Computed values

| Compound | Space group | System | expt. | Method | Remark | Result |
|---|---|---|---|---|---|---|
| orthorhombic Fe3Mn13 | #38 | Ni_Fe (next to 2 Fe and 10 Mn), substitution level 1/6 | - | r2SCAN meta-GGA | doubtful | unit cell dimension a 7.522 Å; lattice parameter b 7.398 Å; unit-cell edge length c 7.718 Å; average of the 12 shortest interatomic distances from the doping site 2.656 Å; ΔV_atom/V_atom 2.393 % |
| filled skutterudite Pt4SrGe12 | - | Ga_Ge, substitution level 1/24 | - | r2SCAN meta-GGA | - | unit cell dimension a 8.689 Å; average of the 4 shortest interatomic distances from the doping site 2.621 Å; ΔV_atom/V_atom 0.204 % |
| cubic AlWBa2O6 | #225 | - | - | r2SCAN meta-GGA | - | unit cell dimension a 7.928 Å |
| orthorhombic Zn2CdMgTe4 | #38 | Hg_Zn, substitution level 1/8 | - | r2SCAN meta-GGA | - | unit cell dimension a 4.472 Å; lattice parameter b 8.932 Å; unit-cell edge length c 12.77 Å; average of the 4 shortest interatomic distances from the doping site 2.837 Å; ΔV_atom/V_atom 1.331 % |
| trigonal PtTiSe3Te | #156 | Sb_Pt, substitution level 1/4 | - | r²SCAN+D3(BJ) | - | unit cell dimension a 3.715 Å; unit-cell edge length c 11.95 Å; average of the 6 shortest interatomic distances from the doping site 2.762 Å; ΔV_atom/V_atom 3.711 % |
| KLiCd3O4 | Cm | N substituting for O (site 1 of 4), 1 in 12 | - | HSE06 hybrid DFT | - | unit cell dimension a 11.91 Å; lattice parameter b 3.639 Å; unit-cell edge length c 8.714 Å; average of the 4 shortest interatomic distances from the doping site 2.227 Å; ΔV_atom/V_atom 0.950 % |
| perovskite RhSmO3 | - | - | a = 5.757, b = 7.708, c = 5.323 Å (294 K, diffraction, on the paper's own axes) | DFT (PBEsol) | - | unit cell dimension a 5.715 Å; lattice parameter b 7.659 Å; unit-cell edge length c 5.318 Å; D_calc 8.597 g/cm³; ⟨dNN⟩ 2.080 Å; shortest interatomic contact 2.019 Å |
| Cu | Fm-3m | - | a = 3.615 Å (ccp) | r2SCAN meta-GGA | - | unit cell dimension a 3.577 Å |
| fluorite-type Sn2Pt | - | Fe_Sn, substitution level 1/16 | - | r2SCAN meta-GGA | - | unit cell dimension a 6.435 Å; average of the 4 shortest interatomic distances from the doping site 2.740 Å; ΔV_atom/V_atom -2.242 % |
| tetragonal Ni9Hf2Mg | #123 | W_Hf, substitution level 1/8 | - | DFT (PBEsol) | - | unit cell dimension a 3.652 Å; unit-cell edge length c 10.87 Å; average of the 12 shortest interatomic distances from the doping site 2.526 Å; ΔV_atom/V_atom -0.691 % |
| Y4ZnAl3 | P4/mmm | Hf substituting for Y (next to 4 Al and 4 Zn), 12.5% Hf | - | r2SCAN meta-GGA | - | unit cell dimension a 3.518 Å; unit-cell edge length c 14.54 Å; average of the 8 shortest interatomic distances from the doping site 2.971 Å; ΔV_atom/V_atom -3.112 % |
| YMnPt6 | P4/mmm | - | - | DFT (PBEsol) | - | unit cell dimension a 3.971 Å; unit-cell edge length c 7.958 Å |
| hexagonal InMg7 | #187 | - | - | r2SCAN meta-GGA | - | unit cell dimension a 6.390 Å; unit-cell edge length c 5.084 Å |
| rhombohedral Al4CdAs4S | #160 | - | - | r2SCAN meta-GGA | - | unit cell dimension a 8.059 Å; unit-cell edge length c 49.65 Å |
| wurtzite-stannite ZnCu2GeS4 | #31 | Ga_Zn, with 25% gallium | - | r2SCAN meta-GGA | - | unit cell dimension a 7.512 Å; lattice parameter b 6.474 Å; unit-cell edge length c 6.164 Å; average of the 4 shortest interatomic distances from the doping site 2.304 Å; ΔV_atom/V_atom 1.115 % |
| orthorhombic Co4HfSc3 | #47 | - | - | r2SCAN meta-GGA | - | unit cell dimension a 3.139 Å; lattice parameter b 4.446 Å; unit-cell edge length c 8.903 Å |